r²SCAN gives AlGaP2 (Cm) a ΔEf of -0.4 eV/atom. PW91 predicts that the magnesium zinc oxide MgZnO₂ (P3m1, trigonal) has a ΔEf of -2.1 eV/atom. PET-OMAD-S (machine-learned potential) gives a sheet of BiSb₃Te₅Se a ΔEf of -0.1 eV/atom. PBE+D3 predicts that wurtzite ZnS (P63mc) (remark: doubtful: it includes the strain energy of another functional's geometry) has a ΔEf of -0.9 eV/atom. In the lab, ZnS (F-43m) shows a formation enthalpy of -205.98 kJ/mol (298 K, more stable of two crystalline forms). MS2 gives rock-salt TiN (remark: doubtful: it includes the strain energy of another functional's geometry) a ΔEf of -1.8 eV/atom. Experimentally, it has a formation enthalpy of -337.6 kJ/mol, or -1.749 eV/atom (298.15 K). GGA-PBE predicts that the indium gallium aluminum arsenide InGa₂Al₂As₅ (Cm, monoclinic) has a ΔEf of -0.4 eV/atom. GGA-PBE predicts that CsNiCl3 (P63/mmc) has a ΔEf of -1.3 eV/atom. r²SCAN gives ZnRh₂O₄ spinel (remark: doubtful: it includes the strain energy of another functional's geometry) a ΔEf of -1.2 eV/atom. PET-OMAD-S+D3(BJ) (machine-learned potential) gives Cd2AsI (P3m1) a ΔEf of -0.2 eV/atom. GGA-PBEsol predicts that Ge₂Si₃ (Cm, monoclinic) has a ΔEf of 0.0 eV/atom. revPBE gives NiClI (R3m, rhombohedral) (remark: doubtful: it includes the strain energy of another functional's geometry) a ΔEf of -0.3 eV/atom. SevenNet-l3i5 (machine-learned potential) predicts that a sheet of Ni₂SeTe (P4mm, tetragonal) (1 ML) (remark: doubtful: it includes the strain energy of another functional's geometry) has a ΔEf of -0.2 eV/atom. revPBE gives the scandium aluminum indium nitride Sc₃AlInN₅ (Cmcm, orthorhombic) (remark: doubtful: it includes the strain energy of another functional's geometry) a ΔEf of -1.1 eV/atom. revPBE gives intermetallic CaPt₅ (P6/mmm, hexagonal) a ΔEf of -0.5 eV/atom. vdW-DF predicts that Na6ZnGe2 (C2/m) (remark: doubtful: it includes the strain energy of another functional's geometry) has a ΔEf of -0.1 eV/atom. LAK predicts that a sheet of Bi3Sb3Se8S (remark: doubtful: it includes the strain energy of another functional's geometry) has a ΔEf of -0.2 eV/atom. WC predicts that Cs4NF (C2/m) (remark: doubtful: it includes the strain energy of another functional's geometry) has a ΔEf of -0.8 eV/atom. rev-vdW-DF2 gives PbGe₃STe₃ (Pm, monoclinic) a ΔEf of -0.2 eV/atom. GGA-PBE gives the indium aluminum nitride InAl₂N₃ (P3m1, trigonal) a ΔEf of -0.8 eV/atom. LDA gives the lithium indium silver oxide LiInAg₆O₄ (R3̄m, rhombohedral) (remark: doubtful: it includes the strain energy of another functional's geometry) a ΔEf of -0.4 eV/atom. LDA predicts that AgPb₄O₄Cl (P4/n, tetragonal) (remark: doubtful: it includes the strain energy of another functional's geometry) has a ΔEf of -1.1 eV/atom. SevenNet-l3i5 (machine-learned potential) predicts that intermetallic TaMnIrAl (F4̄3m, cubic) has a ΔEf of -0.6 eV/atom. PET-OMat-S (machine-learned potential) gives Pb2SnSe2Te (Imm2) a ΔEf of -0.5 eV/atom. PBEsol+D3(BJ) gives BiSbTe₃ (R3m, rhombohedral) (remark: doubtful: it includes the strain energy of another functional's geometry) a ΔEf of -0.2 eV/atom. PET-OMat-S (machine-learned potential) predicts that the indium boride In₂B (Pnnm, orthorhombic) has a ΔEf of 0.6 eV/atom. MACE-MPA-0 (machine-learned potential) gives Ce₂SiGe (Pmn2₁, orthorhombic) a ΔEf of -0.7 eV/atom. GGA-PBE predicts that La3LuO6 (P3m1) has a ΔEf of -3.4 eV/atom. SevenNet-0+D3(BJ) (machine-learned potential) predicts that β-NbNO has a ΔEf of -1.7 eV/atom. SevenNet-0 (machine-learned potential) predicts that the rhodium platinum oxide RhPtO₄ (Cmmm, orthorhombic) has a ΔEf of -0.6 eV/atom. LDA predicts that orthorhombic CaZrO3 (Pnma) (remark: doubtful: it includes the strain energy of another functional's geometry) has a ΔEf of -3.8 eV/atom. Experiment gives it a formation enthalpy of -1767 kJ/mol (298 K, Kubaschewski's thermochemical tables). LDA predicts that rock-salt InN (Fm3̄m, cubic) (remark: doubtful: it includes the strain energy of another functional's geometry) has a ΔEf of 0.0 eV/atom. In experiments on InN (wurtzite, P63mc), the formation enthalpy is -19.3 kJ/mol. PBEsol+D3 gives Bi₄O₄TeSe (Cmmm, orthorhombic) (remark: doubtful: it includes the strain energy of another functional's geometry) a ΔEf of -1.0 eV/atom.